Calculated properties

| Crystal | Symmetry | measured | Theory | Result |
|---|---|---|---|---|
| BaGa2 | Imma | BaGa2 (P6/mmm): quadrupole coupling 18.4 MHz (for Ga, for ⁶⁹Ga, by nuclear magnetic resonance, on a powder) | r2SCAN meta-GGA | Ga quadrupolar coupling constant C<sub>Q</sub> (absolute value) 5.83 MHz; maximum gallium nuclear quadrupole resonance (NQR) frequency 3.14 MHz |
| Ti<sub>6</sub>ZnAl | P4/mmm | - | r2SCAN meta-GGA | Al quadrupolar coupling constant C<sub>Q</sub> (absolute value) 0.983 MHz; maximum aluminum nuclear quadrupole resonance (NQR) frequency 0.295 MHz |
| MgMnSb | Pnma | - | r2SCAN meta-GGA | Mn quadrupolar coupling constant C<sub>Q</sub> (absolute value) 15.3 MHz; maximum manganese nuclear quadrupole resonance (NQR) frequency 4.42 MHz; electric field gradient V<sub>zz</sub> at Sb 6.82 ×10²¹ V/m²; (V<sub>xx</sub> − V<sub>yy</sub>)/V<sub>zz</sub> at the Sb site 0.37; Sb quadrupolar coupling constant C<sub>Q</sub> (absolute value) 89.6 MHz; maximum antimony nuclear quadrupole resonance (NQR) frequency 26.2 MHz |
| Ba<sub>2</sub>Pt<sub>2</sub>Ga | C2/c | - | r2SCAN meta-GGA | Ga quadrupolar coupling constant C<sub>Q</sub> (absolute value) 12.0 MHz; maximum gallium nuclear quadrupole resonance (NQR) frequency 6.10 MHz |
| Rb2MgNp2S6 | C2/m | - | r²SCAN+rVV10 | Mg quadrupolar coupling constant C<sub>Q</sub> (absolute value) 1.85 MHz; maximum magnesium nuclear quadrupole resonance (NQR) frequency 0.530 MHz |
| Ca<sub>2</sub>Rh<sub>5</sub>Ga<sub>2</sub>Sn | P4/mbm | - | r2SCAN meta-GGA | Ga quadrupolar coupling constant C<sub>Q</sub> (absolute value) 3.46 MHz; maximum gallium nuclear quadrupole resonance (NQR) frequency 1.76 MHz; electric field gradient V<sub>zz</sub> at Sn 10.8 ×10²¹ V/m²; (V<sub>xx</sub> − V<sub>yy</sub>)/V<sub>zz</sub> at the Sn site 0.00 |
| Ba<sub>2</sub>PdPt<sub>3</sub>Zn<sub>4</sub> | P-4m2 | - | r2SCAN meta-GGA | Pd quadrupolar coupling constant C<sub>Q</sub> (absolute value) 178 MHz; maximum palladium nuclear quadrupole resonance (NQR) frequency 53.5 MHz |
| Cs<sub>2</sub>SnBr<sub>2</sub>Cl<sub>2</sub> | I4/mmm | - | r²SCAN+rVV10 | Cl quadrupolar coupling constant C<sub>Q</sub> (absolute value) 19.0 MHz; maximum chlorine nuclear quadrupole resonance (NQR) frequency 9.52 MHz |
| C<sub>6</sub>H<sub>10</sub>CuN<sub>2</sub>O<sub>6</sub>S | P-1 | - | r²SCAN+rVV10 | S quadrupolar coupling constant C<sub>Q</sub> (absolute value) 38.7 MHz; maximum sulfur nuclear quadrupole resonance (NQR) frequency 21.3 MHz |
| Pd<sub>2</sub>InSi | Pmmn | - | r2SCAN meta-GGA | In quadrupolar coupling constant C<sub>Q</sub> (absolute value) 111 MHz; maximum indium nuclear quadrupole resonance (NQR) frequency 18.5 MHz; electric field gradient V<sub>zz</sub> at Si -3.10 ×10²¹ V/m²; (V<sub>xx</sub> − V<sub>yy</sub>)/V<sub>zz</sub> at the Si site 0.92 |
| CsLu(SeO<sub>4</sub>)<sub>2</sub> | P-3 | - | r2SCAN meta-GGA | Lu quadrupolar coupling constant C<sub>Q</sub> (absolute value) 361 MHz; maximum lutetium nuclear quadrupole resonance (NQR) frequency 77.4 MHz; electric field gradient V<sub>zz</sub> at Se -6.39 ×10²¹ V/m²; (V<sub>xx</sub> − V<sub>yy</sub>)/V<sub>zz</sub> at the Se site 0.00 |
| Sr<sub>2</sub>Pd<sub>6</sub>AlSi | C2/m | - | r2SCAN meta-GGA | Al quadrupolar coupling constant C<sub>Q</sub> (absolute value) 17.3 MHz; maximum aluminum nuclear quadrupole resonance (NQR) frequency 5.17 MHz; electric field gradient V<sub>zz</sub> at Si -4.74 ×10²¹ V/m²; (V<sub>xx</sub> − V<sub>yy</sub>)/V<sub>zz</sub> at the Si site 0.08 |